- Sc2InN3 in C2/m, monoclinic, ordered, space group C2/m, 50% unlike pairs: DFT-PBE E − E(C2/m order, 44% unlike pairs) 5.096 meV atom⁻¹
- alpha-Sb2O3: rev-vdW-DF2 directional harmonic mean hole mass ⟨1/mh*⟩⁻¹ 2.237 m_e
- SrMgTi2O6 in Fm-3m, cubic: DFT-PBEsol ΔEf -2.90 eV atom⁻¹
- Ru4Ir3 in P3m1, trigonal, under uniaxial strain of +1.5% in the [11-20] direction: DFT (LDA) density of states N(E) averaged over approximately EF ± 0.4 eV 0.884 states/eV per atom
- ScPb2AsO6 in Fm-3m: DFT-PBEsol theoretical band gap 2.72 eV
- NiWMo2 in Cmm2, -0.8% uniaxial strain along [100]: DFT-PBE volume per atom 14.7 Å^3/atom
- stannite Cu2ZnSnSe4: DFT-PBEsol volume per atom 22.7 Å^3/atom; vs experiment: volume 22.93 Å³/atom (diffraction)
- KSbO3 in R-3, rhombohedral: MACE-MPA-0 (machine-learned potential) volume per atom 16.0 Å^3/atom; vs experiment: volume 15.11 Å³/atom (diffraction)